Formula, Space group, System, Functional, Remark, Result, experiment
weberite Sr₂Sb₂O₇, -, -2.4% biaxial strain in the (001) plane, RS-DDH, -, calculated E_gap 4.6 eV, "unstrained Sr2Sb2O7 (orthorhombic, Imma): band gap = 4.3 eV (powder, UV-vis diffuse reflectance)"
Ta₃TiCo₂, Fmm2, -, HSE06, -, density of states within about 0.4 eV of the Fermi energy 0.652 states/eV per atom, -
Hf2GaC, R3m, -, r²SCAN, -, room-temperature resistivity 20 micro-ohm cm, -
Ta₂PtTi₃, R3̄m, -, PBEsol, -, lowest optical phonon frequency at Γ (imaginary shown as negative) 77.10 1/cm, -
Pt₇Ga, Fm3̄m, -, PBEsol, doubtful, density of states within about 0.2 eV of the Fermi energy 1.143 states/eV per atom, -
SrZn₂InGa, I4mm, -, PBEsol, -, room-temperature resistivity 18 micro-ohm cm, -
Ge₂SnS₂Se, P3m1, -, HSE06, doubtful: it relaxed to a cell whose proportions differ from the given one's by over 8%, V/N 23 A^3/atom, -
Pb₃Sn₂S₃Se₂, R3m, -, LDA, -, E_form -0.6 eV/atom, -
ZrMoN, P4/nmm, -, r²SCAN, -, mass density 8.273 g/cc; average nearest-neighbor distance 2.223 Å; a-axis length 3.216 Å; lattice constant c 7.808 Å; mean bond length between the Zr site and its 5 nearest neighbours 2.279 Å, -
ScInAl2N4, Cm, -, HSE12s, -, calculated E_gap 3.7 eV, -
AgHgPS4, Pc, -, PET-OMAD-S+D3(BJ) (machine-learned potential), -, bulk modulus K 44 GPa, -
NaNbS₂, P6̄m2, -, GW (G₀W₀@HSE06), -, calculated E_gap 1.0 eV, -
Ac4N2O2BrCl, Cm, -, SG4, -, "direction-averaged optical dielectric constant 5.058; n_avg (long-wavelength limit, mean over directions) 2.249", -
La₂Se₃, C2/c, -, r²SCAN, -, E_form -2.3 eV/atom, "La2Se3 (I-43d): formation enthalpy = -933.5 kJ/mol, or -1.935 eV/atom"
Sc₃Cu₂Al, P4/mmm, -, PET-OMat-S (machine-learned potential), without LO-TO splitting, highest phonon wavenumber at q = 0 (without LO–TO splitting) 277 1/cm, -
Co₃RhO₈, R3̄m, -, r2SCAN+D3(BJ), doubtful, density of states within about 0.4 eV of the Fermi energy 0.647 states/eV per atom; spin polarisation of the electronic states near the Fermi level -28.01 %; highest Γ-point phonon frequency of the simulation cell 604.7 1/cm; largest local spin magnetic moment μ_spin 0.721 μ_B; alloy formation enthalpy from the R3̄m parent compounds CoO₂ and RhO₂ 17.93 meV atom⁻¹, -
ZrS2, C2/m, -, HSE06, -, calculated E_gap 1.8 eV, ZrS2 (P-3m1): band gap = 1.7 eV
BSi₂Bi, I4̄2d, -, PBEsol, -, E_form 0.3 eV/atom, -
Ti3IrGa5, P-62m, on the lattice of Zr3IrGa5, r²SCAN, -, basal-plane ρ_e-ph at 300 K 169.6 micro-ohm cm; phonon contribution to the c-axis resistivity at 300 K 141.8 micro-ohm cm; total EPC strength λ 0.762; electron mean free path (EMFP) at 300 K 1.644 nm, -
ScAsO₃, R3m, -, r²SCAN, without LO-TO splitting, highest phonon wavenumber at q = 0 (without LO–TO splitting) 750 1/cm, -
TiMoGe₂Si₂, Amm2, -1% uniaxial strain along [001], CHGNet 0.3.0 (machine-learned potential), without LO-TO splitting, highest phonon wavenumber at q = 0 (without LO–TO splitting) 267 1/cm, -
Rh, R3̄m, -, SCAN, -, density of states within about 0.2 eV of the Fermi energy 1.394 states/eV per atom; average v_F 4.291 10⁵ m/s, -
Si7C, I-42m, at 7.5 GPa, sX-LDA, -, calculated E_g (direct) 0.565 eV, -
Zr₄CN₂O, P2/m, -, r²SCAN, -, calculated E_gap 0.0 eV, -
Ba2AgP, R-3m, -, HSE06, -, elastic stiffness constant C13 12.85 GPa; elastic stiffness constant C33 28.24 GPa; elastic stiffness constant C44 12.28 GPa; ν_VRH 0.258; polycrystalline longitudinal sound velocity 2.899 km s⁻¹; isotropic aggregate V_S 1.656 km s⁻¹, -
CaInLiS₃, C2/m, -, r²SCAN, -, m_e* 0.94 m_0, -
CaAu₂AgZn₂, P3̄m1, -2% biaxial strain in the (0001) plane, r²SCAN, -, a-axis length 4.375 Å; lattice constant c 6.836 Å; mass density 9.857 g/cc; average nearest-neighbor distance 2.689 Å; minimum distance from Ag to its nearest neighbors 2.821 Å; distance from silver to the furthest atom in its first coordination sphere 3.418 Å, -
Ca₂AuAl₇, P4mm, -, HSE06, -, density of states within about 0.2 eV of the Fermi energy 0.185 states/eV per atom, -
Pb₃Hg₂ZnS₆, P3m1, -, PET-OMAD-S (machine-learned potential), -, E_form -0.3 eV/atom, -
4H-GaSe, -, +1% uniaxial strain along [11-20], TASK, -, calculated E_g (direct) 2.183 eV, "GaSe (P63mc): band gap = 2.3 eV (film, 3 layers, 77 K, scanning tunnelling spectroscopy)"
ZnIn₄Sb₄S, R3m, -, sX-LDA, -, calculated E_gap 0.0 eV, -
Cu3Au3Ga2, Fmmm, -, PET-OMAD-S (machine-learned potential), -, V/N 14 A^3/atom, -